First-principles data

Within SevenNet-0+D3(BJ) (machine-learned potential), rhombohedral MgZn6O7 (R3m) is found to have a bulk modulus B0 of 133 GPa.
monoclinic Cd3SSe2 (Cm) (-1% uniaxial strain along [001]) was studied in r2SCAN meta-GGA, where its direction-averaged hole mass mh (harmonic mean) equals 0.334 m₀, its strain energy equals 0.578 meV/atom and its uniaxial stress (+ tensile, − compressive) equals -0.577 GPa.
hexagonal GaN (P-6m2) was studied in GFN1-xTB (tight binding), where its atomic volume equals 11.7 Å³/atom. Measurements on GaN (P63mc) find a volume of 11.52 Å³/atom (diffraction).
Within GW (G0W0 from PBE), orthorhombic Al3As2Sb (Imm2) is found to have a theoretical E_gap of 1.68 eV.
tetragonal ordered Hf0.75Zr0.25O2 (P-4m2) (on the lattice of Hf3TiO8) was studied in r2SCAN meta-GGA, where its electron effective mass m* equals 1.09 m₀.
Within PBE+U, monoclinic Mg2Ni9O13 (C2/m) is found to have a unit-cell edge length a of 9.763 Å, a b of 2.916 Å, a cell length c of 16.24 Å and a ∠(a, c) of the conventional cell of 99.30 deg.
trigonal NbVN2 (P3m1) was studied in GGA-PBEsol, where its unit-cell edge length a equals 3.073 Å, its cell length c equals 5.684 Å, its density equals 6.141 g cm⁻³ and its ⟨dNN⟩ equals 1.896 Å.
MgMn2O4 (Fddd) was studied in GGA-PBE, where its atomic volume equals 11.2 Å³/atom. Measurements on MgMn2O4 (I41/amd) find a volume of 10.88 Å³/atom (diffraction).
WC-type VN was studied in GGA-PBEsol, where its atomic volume equals 8.4 Å³/atom. In the lab, VN (Fm-3m) shows a volume of 8.82 Å³/atom (293 K, diffraction).
Within GW (G0W0 from PBE), wurtzite GaP is found to have a theoretical smallest valence-to-conduction band gap at the same k-point of 1.910 eV. When GaP (P63mc) is measured, the band gap is 2.19 eV (nanostructure, film, 10 K, photoluminescence excitation).
Within MACE-MPA-0 (machine-learned potential), AlScO3 (P3m1) is found to have a polycrystalline shear modulus in the Voigt-Reuss-Hill approximation of 51.69 GPa, a VRH Young's modulus of 129.5 GPa, an elastic modulus C11 of 293.0 GPa, an elastic modulus C12 of 98.28 GPa, an elastic modulus C13 of 20.09 GPa and an elastic modulus C33 of 87.15 GPa. Experimentally, AlScO3 (perovskite, Pnma) has a shear modulus of 140 GPa (isotropic aggregate value).
spinel CdCr2S4 was studied in RPBE, where its total magnetic moment per atom equals 0.86 Bohr magnetons per atom. Experiment gives it a saturation moment per atom of 0.86 μB (spinel).
orthorhombic Sr2HfTiO6 (Amm2) (-3% biaxial strain in the (001) plane) was studied in revPBE (remark: doubtful), where its electron effective mass m* equals 2.54 m₀.
Within GGA-PBE, trigonal YbMg2Bi2 (P-3m1) (-1.2% biaxial strain in the (0001) plane) is found to have a strain along the (0001) plane normal of 0.861 %.
Within MACE-MPA-0 (machine-learned potential), trigonal CdHg2Se3 (P3m1) is found to have an atomic volume of 30.9 Å³/atom.
Within MACE-MPA-0 (machine-learned potential), trigonal MgGeN2 (P3m1) (remark: without LO-TO splitting) is found to have a maximum zone-center phonon frequency (no LO-TO splitting) of 786 1/cm.
tetragonal MnFe (P4/nmm) was studied in GGA-PBEsol, where its unit-cell edge length a equals 2.766 Å, its cell length c equals 5.667 Å, its density equals 8.488 g cm⁻³, its ⟨dNN⟩ equals 2.394 Å, its shortest Fe–X distance (X in the first shell) equals 2.408 Å and its longest Fe–neighbour distance in the first coordination sphere equals 2.437 Å.
monoclinic NaLiSn4As4 (P2/m) was studied in r2SCAN meta-GGA, where its DOS near EF (about ±0.2 eV) equals 0.271 states/eV per atom.
Within PET-OMat-S (machine-learned potential), orthorhombic HfZr3CN3 (Amm2) (-3.6% uniaxial strain along [001], other dimensions held) is found to have a strain energy of 27.52 meV/atom and a uniaxial stress (+ tensile, − compressive) of -21.74 GPa.
Within r2SCAN meta-GGA, Hg2PCl (R3m) (remark: doubtful: it includes the strain energy of another functional's geometry) is found to have an E_f of -0.18 eV/atom.
Within HSE06 hybrid DFT, CdZnSSe (P3m1) (on the lattice of HgZnSSe) is found to have a theoretical E_gap of 1.67 eV. When Cd0.5Zn0.5S0.5Se0.5 (wurtzite, P63mc) is measured, the band gap is 2.45 eV (film, 300 K, optical transmission).
trigonal Ti2SSeTe2 (P3m1) (on the lattice of Hf2SSeTe2) was studied in GGA-PBE (remark: doubtful), where its DOS near EF (about ±0.4 eV) equals 0.427 states/eV per atom.
cubic Pd2AgRu (Fm-3m) was studied in GGA-PBE, where its theoretical E_gap equals 0.00 eV.
TaReS2Se2 (P3m1) was studied in PBE+D3(BJ), where its E_f equals -0.63 eV/atom.